Simulation summary

[r2SCAN] RuNiAl2 (P4/mmm, #123): DOS near EF (about ±0.2 eV) = 0.338 states/eV per atom, ⟨vF⟩ = 5.425 10⁵ m/s
[PBEsol+DMFT] CoPtAl6 (R3m, #160), on the lattice of CoNiAl6: largest paramagnetic-state d-shell local moment at long times = 0.483 μ_B, maximum short-time (τ = 0) d-shell moment = 1.495 μ_B, QP mass enhancement = 1.346
[MACE-MPA-0 (machine-learned potential)] ZrIrSi (Pnma, #62): E_form = -1.1 eV/atom
[r²SCAN+rVV10] C18H10Cl2N2O4 (P21/c, #14), at 1.5 GPa: mean atomic volume = 9 Å³ per atom [experimental value: C18H10Cl2N2O4 (P21/c) at ambient pressure: volume 10.73 Å³/atom (300 K, diffraction)]
[r2SCAN] La2NiAl4Ge2 (I4/mmm), +2.4% biaxial strain in the (100) plane: mean atomic volume = 21 Å³ per atom
[HSE06] CeNiAl (P-62m): mean atomic volume = 18 Å³ per atom
[LDA] Hf3Zr3PtSb2 (P-62m, #189), +2% biaxial strain in the (0001) plane: DOS near EF (about ±0.2 eV) = 0.568 states/eV per atom
[HSE06] MgPb3S4 (R-3m, #166): calculated minimum vertical band gap = 1.201 eV
[HSE06] IrSn2 (Fm-3m, #225): DOS near EF (about ±0.2 eV) = 0.357 states/eV per atom, ⟨vF⟩ = 8.978 10⁵ m/s, GH = 36.85 GPa, Hill-averaged Young's modulus = 101.2 GPa, elastic stiffness c11 = 187.6 GPa, elastic stiffness c12 = 105.4 GPa
[HSE06+D3] C16H8N2 (P-1, #2), at 2 GPa: distance from nitrogen to the furthest atom in its first coordination sphere = 1.156 Å, volume change = -11.66 %
[MVS] Sr4SeTe3 (Cmmm) (remark: doubtful): conduction-band effective mass = 0.36 m0
[HSE06] Cr4PdAlS8 (F-43m, #216), spins parallel: largest atomic spin magnetic moment = 3.011 μ_B
[PBEsol] MgScPt2Ga2 (P-3m1): E_form = -0.9 eV/atom
[SevenNet-0 (machine-learned potential)] PdPt2Ni8 (C2/m, #12): GH = 55.40 GPa, Hill-averaged Young's modulus = 154.4 GPa, Poisson's ratio νH in the Hill approximation = 0.393, aggregate compressional wave velocity VP = 5.125 km/s, transverse wave speed cT in a polycrystalline solid = 2.150 km/s, θD^el = 314.7 K
[PBEsol] MoW6 (C2/m, #12), at 12 GPa: calculated bandgap = 0.0 eV
[r2SCAN] In4NPSb2 (R3m, #160), +3% biaxial strain in the (0001) plane: length of lattice vector a = 4.363 Å, length of lattice vector c = 41.67 Å, density = 5.423 g/cc, ⟨dNN⟩ = 2.527 Å, shortest bond length from N to its first coordination sphere = 2.153 Å, distance from nitrogen to the furthest atom in its first coordination sphere = 2.153 Å
[PET-OMat-S (machine-learned potential)] Al3S4 (C2/m, #12): B0 = 63 GPa
[HSE06] MoCu3Te4 (P-43m, #215) (remark: doubtful: it includes the strain energy of another functional's geometry): E_form = -0.1 eV/atom
[PET-MAD-S 1.6 (machine-learned potential)] InSbF6 (C2/m, #12), +3% uniaxial strain along [100]: strain-induced change in total energy = 0.942 meV/atom, applied uniaxial stress (σ > 0 for tension) = 0.598 GPa
[SevenNet-l3i5+D3(BJ) (machine-learned potential)] Cd4GeSiO8 (P2/m, #10): GH = 54.56 GPa, Hill-averaged Young's modulus = 148.1 GPa, Poisson's ratio νH in the Hill approximation = 0.357, aggregate compressional wave velocity VP = 5.906 km/s, transverse wave speed cT in a polycrystalline solid = 2.786 km/s, θD^el = 414.2 K
[HSE06] SnMnS3 (P21/m, #11): calculated bandgap = 0.0 eV
[r2SCAN] K2Ti4O9 (C2/m, #12), at 16 GPa: mean atomic volume = 11 Å³ per atom
[vdW-DF2] HgTe (P6422, #181): DOS near EF (about ±0.2 eV) = 0.095 states/eV per atom
[r2SCAN] K2NiF4-type Ca2SiO4, at 4 GPa: hole effective mass mh* harmonically averaged over directions = 1.067 m0
[r2SCAN] ScRh4In3 (Pmmm), -3% uniaxial strain along [010]: DOS near EF (about ±0.2 eV) = 0.261 states/eV per atom, strain-induced change in total energy = 7.048 meV/atom, applied uniaxial stress (σ > 0 for tension) = -4.259 GPa
[CHGNet 0.3.0 (machine-learned potential)] Gd2WO6 (I-42m, #121): B0 = 109 GPa
[PET-OMat-S+D3(BJ) (machine-learned potential)] γ-SeO2: mean atomic volume = 15 Å³ per atom [experimental value: SeO2 (P42/mbc): volume 14.65 Å³/atom (173 K, diffraction)]
[PBEsol] Cr3Pt4Cu (P4/mmm, #123) (remark: not the ground state): mean atomic volume = 13 Å³ per atom
[PET-OMat-S (machine-learned potential)] NiSiP2 (Ima2, #46): mean atomic volume = 17 Å³ per atom
[r2SCAN] CoRu8 (I4/mmm, #139): DOS near EF (about ±0.2 eV) = 1.094 states/eV per atom, GH = 195.6 GPa, Hill-averaged Young's modulus = 489.1 GPa, elastic stiffness c11 = 620.6 GPa, elastic stiffness c12 = 121.6 GPa, elastic stiffness c13 = 235.8 GPa
[PET-OMAD-S (machine-learned potential)] ZrTi2Pd5 (Imm2): E_form = -0.7 eV/atom
[r2SCAN] Al4NP2Sb (Amm2, #38): length of lattice vector a = 3.728 Å, lattice parameter b = 7.706 Å, length of lattice vector c = 10.83 Å, density = 3.263 g/cc, ⟨dNN⟩ = 2.178 Å, shortest bond length from N to its first coordination sphere = 1.971 Å